Calculated properties

When Rb2CsAsF6 (R3, No. 146) (keeping the CsRb2SbF6 lattice) is calculated with CAM-B3LYP (remark: without LO-TO splitting), the highest optical phonon frequency at Γ is 522 cm^-1. When Cu3Ag2 (C2/m, No. 12) is calculated with HSE06, the average volume per atom is 14.4 Å³/atom. We ran HSEsol on Al3Ga2P3As2 (R3m, No. 160) and found that its theoretical bandgap energy is 1.81 eV. We ran PET-OMAD-S (machine-learned potential) on TiSi2-type Al2Ru and found that its G_Hill is 96.13 GPa, its Hill-averaged Young's modulus is 241.6 GPa, its ν (Hill average) is 0.257, its longitudinal acoustic velocity (polycrystalline average) is 6.842 km s⁻¹, its shear sound speed (polycrystalline) is 3.916 km s⁻¹ and its Debye temperature derived from elastic moduli is 541.5 K. Experiment gives Al2Ru (Fddd) a Debye temperature of 520 K (orthorhombic TiSi2 type, ceramic, from elastic constants, ultrasonic pulse echo).